Calculations on chalcopyrite CuInS2 (I-42d, No. 122) (P = 1.5 GPa) with HSE06 hybrid DFT yield a volumetric strain of -2.298 %. Calculations on cubic CoAl2 (Fm-3m, No. 225) with vdW-DF3-opt1 yield a computed VBM–CBM gap of 0.00 eV. Calculations on trigonal Hf2PdNi3Al2 (P3m1, No. 156) (-0.5% [11-20] uniaxial strain) with MACE-MPA-0 (machine-learned potential) yield a ΔE vs. the undeformed cell of 0.209 meV atom⁻¹ and a stress along the uniaxial loading direction (positive for tension) of -0.880 GPa. With HSE06 hybrid DFT, we obtain for ScAgGe2 (P4/nmm) a volume per atom of 18.1 Å³/atom. With M08-SO, we obtain for MoO3-II (P21/m) (+3% uniaxial strain along [100]) a computed VBM–CBM gap of 6.98 eV. Experiment gives unstrained MoO3 (orthorhombic alpha-MoO3, Pnma) a band gap of 3.2 eV. Calculations on trigonal GaB5P6 (P3m1, No. 156) (under biaxial strain of -1.5% in the (10-10) plane) with GFN1-xTB (tight binding) yield a volume per atom of 13.3 Å³/atom. With rSCAN, we obtain for tetragonal Cs3TaSe4 (I-42m, No. 121) a hole effective mass (harmonic mean over directions) of 2.350 m0. With WC, we obtain for tetragonal ordered Mg0.4Hg0.6Te (I-4m2, No. 119) a computed minimum direct band gap of 0.478 eV.